Q: What does MACE-MPA-0 (machine-learned potential) give for UPd2Al3 in P6/mmm (remark: not the ground state; without LO-TO splitting)?
A: The top zone-centre optical mode is 392 cm⁻¹.

Task: estimate the r²SCAN+D3(BJ) result for C₅H₃ClN₂O₂ in P1, No. 1 (at 2 GPa) (remark: without LO-TO splitting).
Answer: top zone-centre optical mode 3236 cm⁻¹

Task: estimate the PET-OMat-S (machine-learned potential) result for NbW₂Mo₃Co₇ in R3m, No. 160 (remark: without LO-TO splitting).
Answer: top zone-centre optical mode 365 cm⁻¹

Q: What does HSE06 give for LaPdCuZn in R3m, No. 160 (remark: without LO-TO splitting)?
A: The top zone-centre optical mode is 187 cm⁻¹.

Q: What does MACE-MPA-0 (machine-learned potential) give for HfZrGeO₆ in I4mm, No. 107 (remark: without LO-TO splitting)?
A: The top zone-centre optical mode is 650 cm⁻¹.

Task: estimate the PBEsol result for O3-NaCoO2 in R-3m (+1% uniaxial strain along [1-100]) (remark: without LO-TO splitting).
Answer: top zone-centre optical mode 573 cm⁻¹
When unstrained NaCoO2 (alpha, three-layer hexagonal cell, R-3m) is measured, the highest zone-centre phonon is 586.4 cm⁻¹ (powder, 300 K, Raman).

Task: estimate the PBEsol result for Be₃HgS₄ in P4̄3m, No. 215 (remark: without LO-TO splitting).
Answer: top zone-centre optical mode 555 cm⁻¹

Task: estimate the HSE06 result for LaCdPb in P6₃mc, No. 186 (remark: doubtful; without LO-TO splitting).
Answer: top zone-centre optical mode 135 cm⁻¹

Task: estimate the PBEsol result for Li₇Pt₂ in P3̄1m, No. 162 (remark: without LO-TO splitting).
Answer: top zone-centre optical mode 441 cm⁻¹

Task: estimate the MACE-MPA-0 (machine-learned potential) result for CsMg₃CdP₃ in Pmm2, No. 25 (remark: without LO-TO splitting).
Answer: top zone-centre optical mode 319 cm⁻¹

Task: estimate the PET-OMat-S (machine-learned potential) result for Ba2SrCaTe4 in P2/m (remark: without LO-TO splitting).
Answer: top zone-centre optical mode 158 cm⁻¹

Task: estimate the MACE-MPA-0 (machine-learned potential) result for Cu₂FeGaSe₄ in I4̄2m, No. 121 (remark: without LO-TO splitting).
Answer: top zone-centre optical mode 225 cm⁻¹

Task: estimate the MACE-MPA-0 (machine-learned potential) result for Zr₂Rh₄NiIr in Cmmm, No. 65 (remark: without LO-TO splitting).
Answer: top zone-centre optical mode 207 cm⁻¹

Q: What does LDA give for AlB2-type VB₂ in P6/mmm, No. 191 (-0.8% biaxial strain in the (0001) plane) (remark: without LO-TO splitting)?
A: The top zone-centre optical mode is 983 cm⁻¹.

Task: estimate the PET-OMat-S (machine-learned potential) result for Li₂Ti₃TaO₈ in P4₃32, No. 212 (remark: without LO-TO splitting).
Answer: top zone-centre optical mode 601 cm⁻¹

Q: What does PET-OMat-S (machine-learned potential) give for Au5In in R32 (remark: without LO-TO splitting)?
A: The top zone-centre optical mode is 138 cm⁻¹.

Q: What does SevenNet-l3i5 (machine-learned potential) give for BaSrIn4O8 in P-31m (remark: without LO-TO splitting)?
A: The top zone-centre optical mode is 723 cm⁻¹.

Q: What does MACE-MPA-0+D3(BJ) (machine-learned potential) give for C₈H₅ClN₄ in P1̄, No. 2 (at 4.5 GPa) (remark: without LO-TO splitting)?
A: The top zone-centre optical mode is 3176 cm⁻¹.

Task: estimate the MACE-MPA-0 (machine-learned potential) result for Na₂LiRhH₆ in P3̄m1, No. 164 (remark: without LO-TO splitting).
Answer: top zone-centre optical mode 1842 cm⁻¹

Task: estimate the MACE-MPA-0 (machine-learned potential) result for YRh₂GaSi in P4/nmm, No. 129 (remark: without LO-TO splitting).
Answer: top zone-centre optical mode 383 cm⁻¹

Task: estimate the MACE-MPA-0 (machine-learned potential) result for Ta3Ru3Cu4 in P3m1 (remark: without LO-TO splitting).
Answer: top zone-centre optical mode 196 cm⁻¹

Task: estimate the PBEsol result for Rb2PbSb2 in Ibam (remark: without LO-TO splitting).
Answer: top zone-centre optical mode 149 cm⁻¹

Task: estimate the rVV10 result for C₈H₁₀Se₄ in P2₁, No. 4 (remark: without LO-TO splitting).
Answer: top zone-centre optical mode 3063 cm⁻¹

Task: estimate the MACE-MPA-0 (machine-learned potential) result for Fe₉Al₂Si in P3̄m1, No. 164 (remark: without LO-TO splitting).
Answer: top zone-centre optical mode 342 cm⁻¹

Task: estimate the PET-MAD-S 1.6 (machine-learned potential) result for ordered Sn₀.₂₅Ge₀.₇₅S in Pmmm, No. 47 (remark: without LO-TO splitting).
Answer: top zone-centre optical mode 228 cm⁻¹

Task: estimate the SevenNet-l3i5 (machine-learned potential) result for Ni₂AgSn in Ama2, No. 40 (remark: without LO-TO splitting).
Answer: top zone-centre optical mode 210 cm⁻¹

Q: What does HSE06 give for V₅MoC₄ in P4/m, No. 83 (remark: without LO-TO splitting)?
A: The top zone-centre optical mode is 645 cm⁻¹.

Task: estimate the PBEsol result for wurtzite GeC in P6₃mc, No. 186 (remark: without LO-TO splitting).
Answer: top zone-centre optical mode 754 cm⁻¹

Task: estimate the SevenNet-0 (machine-learned potential) result for HfNbO₄ in I4̄m2, No. 119 (remark: without LO-TO splitting).
Answer: top zone-centre optical mode 462 cm⁻¹

Q: What does r²SCAN+D3(BJ) give for C18H10Cl2N2O4 in P21/c (at 3 GPa) (remark: without LO-TO splitting)?
A: The top zone-centre optical mode is 3275 cm⁻¹.

Task: estimate the MACE-MPA-0 (machine-learned potential) result for Hf₂VIn in P4/mmm, No. 123 (remark: without LO-TO splitting).
Answer: top zone-centre optical mode 172 cm⁻¹

Task: estimate the LDA result for PbSe3 in P21/m (remark: without LO-TO splitting).
Answer: top zone-centre optical mode 323 cm⁻¹